First-principles data

- TaMoAs2 (space group Imm2, orthorhombic), ε_biax = +2% in the (100) plane: hybrid DFT (HSE06) density of states within about 0.2 eV of the Fermi energy 0.284 states/eV per atom, mean carrier speed at the Fermi energy 5.504 10⁵ m/s
- CaPd2Sn (space group R-3m, rhombohedral), uniaxial [1-100] strain of +1.5%: PET-OMat-S (machine-learned potential) (remark: without LO-TO splitting) highest-frequency Γ mode without LO–TO splitting 214 cm⁻¹
- BePb3S4 (space group C2/m, monoclinic): DFT-PBEsol (remark: without LO-TO splitting) highest-frequency Γ mode without LO–TO splitting 911 cm⁻¹
- 1T-silicon ditelluride (space group P-3m1, trigonal), ε_biax = +1.2% in the (0001) plane: r²SCAN+rVV10 length of lattice vector a 3.830 Å, unit cell dimension c 6.702 Å, density 5.525 g/cm^3, mean NN distance 2.728 Å, d_min(Si–first shell) 2.728 Å, longest Si bond length in the first coordination shell 2.728 Å [lab value: unstrained SiTe2 (phase not stated): density = 4.39 g/cm³]
- TaNbNi (space group Fmmm, orthorhombic): r²SCAN+rVV10 density of states within about 0.2 eV of the Fermi energy 0.977 states/eV per atom
- Ta (elemental tantalum) (space group Im-3m, cubic), uniaxial [001] strain of -1%: DFT (r2SCAN) basal-plane ρλ 4.394 10⁻¹⁶ Ω m², product of resistivity and electron mean free path along the c direction 4.235 10⁻¹⁶ Ω m², total energy per atom referenced to zero strain 0.550 meV atom⁻¹, uniaxial stress σ (positive in tension) -1.230 GPa
- La2Pb2S3OCl2 (space group Pm, monoclinic): DFT-PBEsol volume per atom 29.3 Å³/atom
- Ti3Mo2Cu (space group P4/mmm, tetragonal): DFT-PBEsol room-temperature resistivity 35.6 uOhm cm
- CaCu2SiS4 (space group I-42m, tetragonal), uniaxial [100] strain of +0.8%: SevenNet-l3i5 (machine-learned potential) total energy per atom referenced to zero strain 0.142 meV atom⁻¹, uniaxial stress σ (positive in tension) 0.299 GPa
- W4PdSi5 (space group P4/mmm): DFT (r2SCAN) density of states within about 0.2 eV of the Fermi energy 0.656 states/eV per atom
- B1 indium(II) selenide, ε_biax = +0.75% in the (001) plane: TPSS density of states within about 0.2 eV of the Fermi energy 0.509 states/eV per atom, mean carrier speed at the Fermi energy 8.142 10⁵ m/s
- SrSi2-type barium silicide, ε_biax = +1.2% in the (001) plane: hybrid DFT (HSE06) calculated minimum direct band gap 0.377 eV, total energy per atom referenced to zero strain 2.240 meV atom⁻¹, average of the two in-plane principal stresses (tension taken as positive) 1.212 GPa [lab value: BaSi2 (Pnma): smallest direct gap = 1.39 eV (film, 500 nm, 295 K, direct absorption edge from photocurrent spectrum)]